First-principles data

At the DFT (r2SCAN) level, thallium pyrophosphate [C2/c, #15] shows an atomic volume of 19 A^3/atom.
According to r²SCAN+U, Co2MgPbF8 [P2/m, #10] has an atomic volume of 13 A^3/atom.
According to r²SCAN+rVV10, Cs4As3 [Cmcm] has an atomic volume of 40 A^3/atom.
According to r²SCAN+rVV10, C3H9B3Cl9N3Si3 [R3c] has an atomic volume of 16 A^3/atom. Measurements on it find a volume of 17.36 Å³/atom (diffraction).
According to DFT (r2SCAN), AuVTi2 [P4/mmm, #123] has an atomic volume of 16 A^3/atom.
At the DFT (r2SCAN) level, Zn13Ni2 [P-1, #2] shows an atomic volume of 14 A^3/atom.
At the DFT (r2SCAN) level, Y5Ru2Sn [I4/mcm] shows an atomic volume of 25 A^3/atom.
At the DFT (r2SCAN) level, Cu2MgS2 [P-3m1] shows an atomic volume of 15 A^3/atom.